Calculated properties

crystal & space group & system & functional & remark & result & expt. \\
\hline
Na2Li2NpO5 & Cm & sodium-site silver (Ag(Na)) (site 1 of 2), sublattice concentration 1/8 & r2SCAN meta-GGA & doubtful & computed widest DOS gap near the Fermi level E_F 1.850 eV & - \\
ordered Mg0.5Cd0.5Se0.75Te0.25 & R3m & neutral copper interstitial (Cu(i)), 32-atom host supercell & HSE06 hybrid DFT & - & computed widest DOS gap near the Fermi level E_F 1.257 eV; computed energy separation between the highest filled and lowest empty states 0.000 eV & - \\
KAgCdS2 & P2/c & neutral cadmium interstitial (Cd(i)), 30-atom host supercell & DFT-LDA & - & computed widest DOS gap near the Fermi level E_F 0.865 eV; computed energy separation between the highest filled and lowest empty states 0.865 eV & undoped KAgCdS2 (alloy, P-3m1): band gap = 1.92 eV (diffuse reflectance) \\
Cd5HgSe3Te3 & P3m1 & neutral tellurium vacancy (V(Te)) (site 2 of 3), 36-atom host supercell & r2SCAN meta-GGA & - & computed widest DOS gap near the Fermi level E_F 0.668 eV; computed energy separation between the highest filled and lowest empty states 0.668 eV & - \\